Calculated properties

| Formula | Space group | Functional | Volume per atom [Å³/atom] | measured |
|---|---|---|---|---|
| In2Ba3F12 | P4/mbm, #127 | r²SCAN | 15.1 | - |
| Mg3(BO3)(CO3)(OH) | C2, #5 | HSE06 | 9.4 | - |
| Cr2GeTe3 | P-3, #147 | r2SCAN+rVV10 | 24.9 | - |
| BaSb2 | P6/mmm, #191 | r2SCAN+rVV10 | 36.0 | BaSb2 (P21/m): volume = 34.73 Å³/atom (293 K, diffraction) |
| Pd8Si | Cmmm, #65 | r²SCAN | 15.1 | - |
| Sn3PtTa2 | Pmma, #51 | PBEsol | 20.0 | - |
| Co3HfB2 | P6/mmm, #191 | r²SCAN | 10.0 | volume = 10.27 Å³/atom (diffraction) |
| Ir2W5Ti3 | P4/mmm, #123 | r²SCAN | 15.5 | - |
| Na2TeI6 | P312, #149 | r2SCAN+rVV10 | 40.8 | - |
| Mo2YN5 | Pbcn, #60 | r²SCAN | 16.9 | - |
| LiFeCo2 | P4/mmm | r²SCAN | 11.1 | - |
| NbCa3O5 | P21/c, #14 | r²SCAN | 13.0 | - |